crystal	symmetry	system	functional	remark	result	expt.
alpha-stannous selenide	Pnma, no. 62	two-dimensional crystal, 2-layer stack	HSE06@PBE	-	E_vac − E_VBM 4.69 eV	SnSe (orthorhombic (GeS-type, Pnma)): ionisation energy 4.92 eV ((100) face, XPS secondary cut-off)
ordered K1.5Na0.5TeO3	P-3, no. 147	-	PBEsol	-	E_f -1.54 eV per atom	-
PtFeCo5Ni	Immm, no. 71	-	PBEsol	-	net magnetic moment μ 1.48 μB per atom	-
fluorite-type PtSn2	-	(1 1 1) facet, 11.3 Å thick	PBEsol	-	DOS near E_F (about ±0.2 eV) 0.420 states/eV per atom	-
Pb2HfTiO6	R3m	-	MACE-MPA-0 (machine-learned potential)	-	elastic constant C11 151.5 GPa; elastic constant C12 177.7 GPa; elastic constant C13 64.28 GPa; elastic constant C33 197.5 GPa; elastic constant C44 -190.5 GPa	-
Sb2SeTe2	Cm, no. 8	(0 1 0) facet, 8.4 Å thick	HSE06	-	computed lowest direct band-gap energy E_dir 1.590 eV	bulk Sb2SeTe2 (alloy, R-3m): band gap 0.24 eV (300 K, infrared transmission)
Zn2Ti3O8	R-3m, no. 166	(0001) facet, 14.1 Å thick	RPBE	doubtful: it includes the strain energy of another functional's geometry	surface formation energy 0.22 J m-2	-
Co3PdGeSi3	R3	-	PET-OMat-S (machine-learned potential)	-	E_f -0.41 eV per atom	-
aurous iodide	P42/ncm, no. 138	two-dimensional crystal, 1-layer slab	rVV10	-	hole effective mass (harmonic mean over directions) 0.380 m0	-
MgZn2O3	P3m1, no. 156	neutral oxygen-site vacancy (site 5 of 6), 36 atoms/cell	HSE06@PBE	-	computed maximum bandgap in the neighbourhood of the Fermi energy 2.719 eV; computed highest occupied to lowest unoccupied eigenvalue gap 2.719 eV	MgZn2O3 (alloy, P63mc): band gap 3.99 eV (film, optical transmission)
hcp elemental ruthenium	-	(0001) facet, 12.9 Å thick	WC	-	DOS near E_F (about ±0.2 eV) 1.028 states/eV per atom	-
lithium indate	P4/nmm, no. 129	biaxially strained by +1.5% in the ordered crystal's own (001) plane	r2SCAN+D3(BJ)	-	computed maximum bandgap in the neighbourhood of the Fermi energy 1.697 eV; computed highest occupied to lowest unoccupied eigenvalue gap 1.697 eV	unstrained LiInO2 (tetragonal, I41/amd): band gap 4.0 eV (powder, UV-vis diffuse reflectance)
MnP-type tungsten monophosphide	-	(1 0 0) facet, 11.4 Å thick	LDA	-	work function Φ 5.15 eV	-
tetragonal silicon(IV) sulfide	I-42d, no. 122	(1 1 0) facet, 8.0 Å thick	PBE+D3(BJ)	doubtful: it includes the strain energy of another functional's geometry	surface formation energy 0.75 J m-2	-
LiFeF4	Cmmm, no. 65	(1 0 0) facet, 9.7 Å thick	PBE	not the ground state	average nearest-neighbor distance ⟨d_NN⟩ 1.884 Å; slab thickness d between the centres of the outermost atoms 9.172 Å; min. internuclear distance 1.730 Å	-
In3GaSc2N6	Cm, no. 8	-	PBEsol	-	ρ 5.683 g/cc; average nearest-neighbor distance ⟨d_NN⟩ 2.058 Å; cell length a 18.13 Å; cell length b 3.461 Å; lattice constant c 5.479 Å; interaxial angle β in the conventional cell 90.13 deg	-
TiMoAl6	C2/m, no. 12	vanadium dopant on a molybdenum site, 1 of 6 replaced	r2SCAN+rVV10	-	DOS near E_F (about ±0.4 eV) 0.254 states/eV per atom	-
SnSSe	C2/m, no. 12	two-dimensional crystal, 2-layer stack	PBE+D3(BJ)	-	average nearest-neighbor distance ⟨d_NN⟩ 2.635 Å; thickness t measured between outermost atomic centres 9.241 Å; average interlayer distance d 5.971 Å	-
Y2InCu	P4/mmm	-	LDA	-	V/N 22.4 Å^3/atom	-
ordered Ta0.25Nb0.75C	P-6m2, no. 187	neutral niobium-site vacancy (site 1 of 2), 32 atoms/cell	RPBE	doubtful: the average over energy may be far from the value at the Fermi level itself, and can even change the other way	DOS near E_F (about ±0.4 eV) 0.350 states/eV per atom	-
ordered SrCaSi0.5Ge0.5	Pmn21, no. 31	lanthanum dopant on a calcium site (next to 1 Ge and 3 Si), 1 of 8 replaced	AM05	doubtful: it includes the strain energy of another functional's geometry	ΔE_sub 0.44 eV	-
TiPtSi2	Pmn21	-	PBE	doubtful: it includes the strain energy of another functional's geometry	E_f -0.56 eV per atom	-
Co2PtSi6	P-3m1, no. 164	(10-10) facet, 13.2 Å thick	PET-OMat-S (machine-learned potential)	-	surface formation energy 1.50 J m-2	-
Hf3S5Se	Cm, no. 8	two-dimensional crystal, 1-layer slab	vdW-DF-cx	-	hole effective mass (harmonic mean over directions) 0.226 m0	-
Cu12AlZnBi2	P-6m2, no. 187	-	SevenNet-l3i5 (machine-learned potential)	-	E_f 0.09 eV per atom	-
AuAg	P-6m2, no. 187	(11-20) facet, 4.4 Å thick	PBEsol+D3(BJ)	doubtful: it includes the strain energy of another functional's geometry	surface formation energy 1.80 J m-2	-
Li2Ga	Cmcm	(010) surface, 14.0 Å film	PBEsol+D3(BJ)	-	work function Φ 3.68 eV	-
Nb3W5	Im-3m, no. 229	-	AM05	-	DOS near E_F (about ±0.4 eV) 0.490 states/eV per atom; mixing enthalpy (reference states: Nb and W, both in space group Im-3m) -57.35 meV atom⁻¹	-
ordered Zr0.5Ti0.5Se0.5S2.5	Pm, no. 6	two-dimensional crystal, 1-layer slab	HSE06	doubtful	E_vac − E_VBM 6.30 eV	-
YInSi2O7	C2, no. 5	-	optB88-vdW	-	highest Gamma-point phonon wavenumber of the calculated cell 1010 1/cm; mixing enthalpy with respect to C2/m In2Si2O7 and C2/m Y2Si2O7 2.288 meV atom⁻¹	-
Co2FeAl	P4/mmm, no. 123	-	PBE	-	average band velocity magnitude at E_F 5.253 10⁵ m/s; Voigt–Reuss–Hill shear modulus 103.8 GPa; Young's modulus (Voigt–Reuss–Hill average) 262.8 GPa; elastic constant C11 278.8 GPa; elastic constant C12 146.6 GPa; elastic constant C13 139.8 GPa	-
GaAl5N6	Cm, no. 8	neutral oxygen interstitial defect, 36 atoms per supercell, pure elements as reference	PBEsol	doubtful: it includes the strain energy of another functional's geometry	E_f 1.25 eV	-